Sn2SSeTe2 (space group P3m1), -2% biaxial strain in the (0001) plane | rVV10 | average DOS within approximately ±0.2 eV of the Fermi level: 0.425 states/eV per atom | strain energy: 3.610 meV/atom | average in-plane stress (tensile positive): -0.920 GPa
AuLa2 (space group Fm-3m, #225) | PBEsol | average DOS within approximately ±0.2 eV of the Fermi level: 1.923 states/eV per atom | c11: 69.13 GPa | c12: 44.81 GPa | c44: -10.06 GPa | direction-averaged ωp: 4.591 eV | mean ρ0 × λ over crystal directions: 8.917 10⁻¹⁶ Ω m²
BGd2 (space group R-3m, #166) | HSE06 | average DOS within approximately ±0.2 eV of the Fermi level: 0.467 states/eV per atom | spin polarization ratio near the Fermi energy: -13.73 % | largest local spin magnetic moment μ_spin: 7.181 μB
Ru2PdAl3 (space group Cmmm) | LDA | average DOS within approximately ±0.2 eV of the Fermi level: 0.224 states/eV per atom
CuLa4Ru (space group Cmmm, #65) | mBEEF | average DOS within approximately ±0.2 eV of the Fermi level: 1.147 states/eV per atom
C2Ga2Mo3V (space group P3m1, #156) | HSE06 | average DOS within approximately ±0.2 eV of the Fermi level: 0.502 states/eV per atom
Sr2IrAgC (space group P4/mmm) | HSE06 | average DOS within approximately ±0.2 eV of the Fermi level: 0.280 states/eV per atom
L12-ordered CoNi3 | LDA | average DOS within approximately ±0.2 eV of the Fermi level: 1.482 states/eV per atom | average Fermi velocity: 2.222 10⁵ m/s | spin polarization ratio near the Fermi energy: -78.19 % | largest local spin magnetic moment μ_spin: 1.577 μB [lab value: CoNi3 (alloy, Fm-3m): ordered moment 1.9 μB (for Co, neutron diffuse scattering)]
TaNb2HfN4 (space group Pmm2) | r2SCAN+SOC | average DOS within approximately ±0.2 eV of the Fermi level: 0.389 states/eV per atom
Pd3S (space group Cmcm, #63) | WC | average DOS within approximately ±0.2 eV of the Fermi level: 0.384 states/eV per atom
IrRuSc2 (space group P4/mmm, #123) | BEEF-vdW (remark: doubtful) | average DOS within approximately ±0.2 eV of the Fermi level: 0.481 states/eV per atom | average Fermi velocity: 5.951 10⁵ m/s
In5LaRu (space group P4/mmm, #123) | WC | average DOS within approximately ±0.2 eV of the Fermi level: 0.417 states/eV per atom